Simulation summary

compound  space group  functional  cell volume per atom [Å³/atom]  observed
AgAl  #123  DFT (PBE)  17  AgAl (R-3m): volume 17.18 Å³/atom (diffraction)
ordered InP0.4As0.6  #44  GFN1-xTB (tight binding)  27  -
Be2NbSi2Y  #164  PET-OMat-S (machine-learned potential)  15  -
S5TeW3  #8  PET-MAD-S 1.6+D3(BJ) (machine-learned potential)  19  -
NaCl-type InSe  -  DFT (PBE)  26  -
Au3Mg2  #164  DFT (PBEsol)  20  -
ordered Sn0.25Ge0.75  #115  rVV10  27  -
N3NbTa2  #174  DFT (r2SCAN)  11  -
Al6PSb5  #6  PET-OMat-S (machine-learned potential)  28  -
O4SnZr  #51  AM05  21  -
chalcopyrite As2CdSi  -  PET-MAD-S 1.6 (machine-learned potential)  24  -
Ga4InN8Sc3  #1  DFT (PBEsol)  13  -
OP2Si2  #36  SevenNet-0 (machine-learned potential)  19  -
ScInN2  R-3m  DFT (PBEsol)  12  -
PdSe2  #205  SevenNet-0 (machine-learned potential)  20  PdSe2 (Pbca): volume 21.20 Å³/atom (diffraction)
GaIn2P3  #8  DFT (r2SCAN)  24  -